{"compound": "BaMgSn2O6", "space_group": "R3", "method": "vdW-DF-C09", "calculated energy band gap [eV]": 2.02}
{"compound": "AgBi3S5", "space_group": "C2/m", "system": "-1.5% biaxial strain in the (100) plane", "method": "AM05", "calculated energy band gap [eV]": 0.53, "experiment": "unstrained AgBi3S5 (C2/m): band gap = 0.6 eV (polycrystal, 295 K, diffuse reflectance absorption edge)"}
{"compound": "Ti2ZrRuN4", "space_group": "P-6m2", "method": "WC", "DOS near E_F (about ±0.2 eV) [states/eV per atom]": 0.677}
{"compound": "NbV5", "space_group": "P-3m1", "method": "DFT-r2SCAN", "DOS near E_F (about ±0.2 eV) [states/eV per atom]": 1.535}